First-principles data

HSE06 run on YIrFeB₂ [I4̄m2] finished: lowest optical phonon at the zone centre (negative if imaginary) = 94.57 cm⁻¹
SOGGA run on Fe₃As [P6₃/mmc], spins 120° order finished: density of states within about 0.2 eV of the Fermi level = 1.499 states/eV per atom, largest spin moment on one atom = 1.431 μB, energy relative to the parallel start = 131.7 meV per Fe atom
HSE06 run on SnPbAs2 [R3m] (remark: doubtful: it includes the strain energy of another functional's geometry) finished: formation energy = 0.12 eV per atom
PBEsol+DMFT run on ZrCo₂Sb [P6₃/mmc] finished: largest lasting moment of a d shell in the paramagnet = 0.248 μB, largest instantaneous moment of a d shell = 1.406 μB, mass enhancement of the quasiparticles = 1.447
SOGGA run on Ti₃Pd₅ [P4/mmm], +1.2% uniaxial strain along [100] finished: volume = 14.9 Å³ per atom
r2SCAN run on BaPbTi₂O₆ [Amm2] finished: lattice constant a = 3.934 Å, lattice constant b = 7.890 Å, density = 6.896 g/cm³, mean distance to the nearest neighbour = 2.040 Å
LDA run on TiNi₅ [C2/m] finished: density of states within about 0.2 eV of the Fermi level = 1.049 states/eV per atom
PET-OMat-S (machine-learned potential) run on Ru2PdSi2 [P4/mbm] finished: shear modulus (Hill average) = 33.63 GPa, Young's modulus (Hill average) = 95.87 GPa, elastic constant C11 = 248.3 GPa, elastic constant C12 = 247.7 GPa, elastic constant C13 = 144.5 GPa, elastic constant C33 = 359.9 GPa
LDA (VWN) run on VTe₂ [R3m], at 1.5 GPa (remark: doubtful: differences from other cells or methods may come from unequal k-meshes, smearings or other settings) finished: magnetic moment = 0.18 μB per atom
PBEsol run on Hg₂Zn₆SeSTe₆ [Cm] finished: volume = 27.7 Å³ per atom
PBEsol run on CdTiO3 [Pnma], -1.6% uniaxial strain along [001] finished: volume = 10.9 Å³ per atom; vs experimental value: unstrained CdTiO3 (Pna21): volume = 11.03 Å³/atom (diffraction)
HSE06+D3(BJ) run on NbO2 [Fmm2] finished: volume = 12.0 Å³ per atom; vs experimental value: NbO2 (I41/a): volume = 11.71 Å³/atom (diffraction)
TM run on PbS₂ [Fm3̄m] finished: density of states within about 0.2 eV of the Fermi level = 1.506 states/eV per atom, mean Fermi velocity = 3.172 10⁵ m/s
GW (G0W0 from PBEsol) run on Ca₂B₂SiO₇ [P4̄2₁m], -2% uniaxial strain along [100] finished: calculated smallest direct gap = 8.511 eV
SCAN+rVV10 run on CsRbWO₄ [I4̄] finished: calculated smallest direct gap = 4.754 eV
PBEsol+DMFT run on LaNi₄Co [Cmmm] finished: largest lasting moment of a d shell in the paramagnet = 0.991 μB, largest instantaneous moment of a d shell = 1.637 μB, mass enhancement of the quasiparticles = 2.222